Calculated properties

crystal & symmetry & case & functional & result & expt. \\
\hline
Co$_3$GaGeMn$_3$ & P4mm & - & PBE & density of electronic states g(E) within roughly 0.2 eV on either side of the Fermi level 0.817 states/eV per atom; spin polarization near E$_F$ 5.45 %; largest local spin magnetic moment μ$_{spin}$ 2.159 μ_B & - \\
Ga2Al3P3As2 & R3m & +1.5% uniaxial strain along [0001] & PBE & E$_{strained}$ − E$_{unstrained}$ 2.006 meV atom⁻¹; σ (uniaxial, tension positive) 2.026 GPa & - \\
Ni3AgCu2Sn2 & Pmm2 & +3.6% biaxial strain in the (001) plane & PBE & V/N 14.9 A^3/atom & - \\
Cd2Bi & P6/mmm & - & PBE & formation energy from the elements 0.12 eV/atom & - \\
ordered Hf$_{0.25}$Zr$_{0.75}$O$_2$ & Pmm2 & - & HSE06@PBE & calculated minimum direct band gap 6.230 eV & - \\
Cs2NaAlCl6 & Fm-3m, No. 225 & - & PBEsol & lowest optical phonon frequency at Γ (imaginary shown as negative) 51.83 1/cm; mean electronic dielectric constant ε$_∞$ 2.944; polarization-averaged long-wavelength refractive index 1.716; double refraction (n$_e$ − n$_o$) 0.000 & - \\
GaAl3Sb2As2 & R3m & - & PET-OMAD-S (machine-learned potential) & V/N 25.9 A^3/atom & - \\
Li2CoCl4 & Cmmm & - & PBE & largest local spin magnetic moment μ$_{spin}$ 2.517 μ_B & ordered moment 2.1 μB (for Co, 1.5 K, zero-field neutron powder diffraction) \\
FeNbS$_4$ & P$\bar{6}$m2 & - & LDA & V/N 16.5 A^3/atom & - \\
C$_2$PbSi & P3m1 & P3m1-type order, 12% pairs of dissimilar atoms & PET-OMat-S (machine-learned potential) & energy relative to the P63mc ordering 29.98 meV atom⁻¹ & - \\
AgCr$_2$Te$_4$ & Fd$\bar{3}$m & - & PBEsol & formation energy from the elements -0.14 eV/atom & - \\
Fe4Co & Fmmm & -1.5% uniaxial strain along [100] & PBEsol & V/N 10.9 A^3/atom & - \\